First-principles data

Compound  Symmetry  Functional  Remark  Result  expt.
Li3CaMnN3  R-3  r2SCAN  -  largest atomic magnetic moment 1.62 μ_B; magnetization 0.00 T; lowest energy among non-FM spin configurations, referenced to FM -93 meV per magnetic atom  -
α-scandium  -  r2SCAN  -  largest atomic magnetic moment 0.45 μ_B; magnetization 0.32 T; magnitude of the spin polarization at the Fermi level 16 %; lowest energy among non-FM spin configurations, referenced to FM 13.5 meV per magnetic atom  -
Zr2Co2Al  Immm  r2SCAN  -  largest atomic magnetic moment 0.47 μ_B; magnetization 0.00 T; magnitude of the spin polarization at the Fermi level 0.00 %; lowest energy among non-FM spin configurations, referenced to FM -5 meV per magnetic atom  -
KMnAs  P4/nmm  r2SCAN+rVV10  -  largest atomic magnetic moment 4.06 μ_B; magnetization 0.00 T; lowest energy among non-FM spin configurations, referenced to FM -385.9 meV per magnetic atom  ordered moment = 4.03 μB (powder, for Mn, 14 K, neutron diffraction)
MnSnSb2O8  Cmmm  r2SCAN  -  largest atomic magnetic moment 4.06 μ_B; magnetization 0.00 T; magnitude of the spin polarization at the Fermi level 0.00 %; lowest energy among non-FM spin configurations, referenced to FM -10 meV per magnetic atom  -
Rb2NbF6  P-3m1  r2SCAN  -  largest atomic magnetic moment 0.48 μ_B; magnetization 0.00 T; lowest energy among non-FM spin configurations, referenced to FM -2 meV per magnetic atom  -
Fe4CoGe2  R-3m  r2SCAN  -  largest atomic magnetic moment 2.74 μ_B; magnetization 1.53 T; magnitude of the spin polarization at the Fermi level 32 %; lowest energy among non-FM spin configurations, referenced to FM 23 meV per magnetic atom  -
Li4Ni3MnFe2W2O16  Cm  r2SCAN+U  -  largest atomic magnetic moment 3.87 μ_B; magnetization 0.04 T; lowest energy among non-FM spin configurations, referenced to FM -21 meV per magnetic atom  -
V2Ru3In  P-3m1  r2SCAN  -  largest atomic magnetic moment 0.62 μ_B; magnetization 0.13 T; magnitude of the spin polarization at the Fermi level 95 %; lowest energy among non-FM spin configurations, referenced to FM 7 meV per magnetic atom  -
stillwellite-(Ce) (CeSiBO5)  -  r2SCAN  the magnetic order is undecided  largest atomic magnetic moment 0.95 μ_B; magnetization 0.13 T; lowest energy among non-FM spin configurations, referenced to FM 0.0 meV per magnetic atom  -
SmMgCo  Cmcm  r2SCAN  4f moments left out  largest atomic magnetic moment 1.54 μ_B; magnetization 0.00 T; magnitude of the spin polarization at the Fermi level 0.00 %; lowest energy among non-FM spin configurations, referenced to FM -33 meV per magnetic atom  -
Pu2B3C2  Cmmm  r2SCAN  -  largest atomic magnetic moment 4.43 μ_B; magnetization 0.00 T; magnitude of the spin polarization at the Fermi level 0.00 %; lowest energy among non-FM spin configurations, referenced to FM -126 meV per magnetic atom  -
Ti3P  P42/n  r2SCAN  -  largest atomic magnetic moment 0.34 μ_B; magnetization 0.00 T; magnitude of the spin polarization at the Fermi level 0.00 %; lowest energy among non-FM spin configurations, referenced to FM -5 meV per magnetic atom  -
Na2PdF5  C2/c  r2SCAN+rVV10  -  largest atomic magnetic moment 0.57 μ_B; magnetization 0.00 T; lowest energy among non-FM spin configurations, referenced to FM -52 meV per magnetic atom  -
Sr16RuV7O32  P4/mmm  r2SCAN+U  -  largest atomic magnetic moment 1.10 μ_B; magnetization 0.02 T  -
Hg8Cd7PdO16  C2/m  HSE06  -  largest atomic magnetic moment 1.35 μ_B; magnetization 0.04 T  -